{"formula": "vanadium dibromide (VBr2)", "sg": "P-3m1", "case": "cell parameters taken from VI2", "xc": "HSEsol", "maximum local spin moment [μB]": 2.707}
{"formula": "Gd2Ni3Ge5 (gadolinium nickel germanide)", "sg": "Ibam", "xc": "PBE+U", "maximum local spin moment [μB]": 6.910}
{"formula": "NiAlF5 (nickel aluminum fluoride)", "sg": "C2/m", "case": "under biaxial strain of -0.8% in the (001) plane", "xc": "DFT-r2SCAN", "maximum local spin moment [μB]": 1.799}
{"formula": "YMnO3", "sg": "R-3c", "case": "on the lattice of LaMnO3", "xc": "DFT-PBE", "maximum local spin moment [μB]": 3.358, "measured": "unstrained YMnO3 (hexagonal ferroelectric, P63cm): ordered moment = 3 μB (for Mn, neutron diffraction)"}
{"formula": "intermetallic Sc3Co6Ga5", "sg": "Pmmn", "xc": "DFT-PBE", "maximum local spin moment [μB]": 0.570}
{"formula": "Zr4NiP (zirconium nickel phosphide)", "sg": "P4/mcc", "xc": "DFT-PBE", "maximum local spin moment [μB]": 0.000}
{"formula": "AgMnW2O8", "sg": "C2/c", "xc": "DFT-r2SCAN", "maximum local spin moment [μB]": 3.800}
{"formula": "SrV2P4O14", "sg": "P-1", "case": "+0.75% uniaxial strain along [010]", "xc": "DFT-PBEsol", "maximum local spin moment [μB]": 1.870, "strain energy per atom [meV/atom]": 0.204, "axial stress under uniaxial loading (tensile positive) [GPa]": 0.787}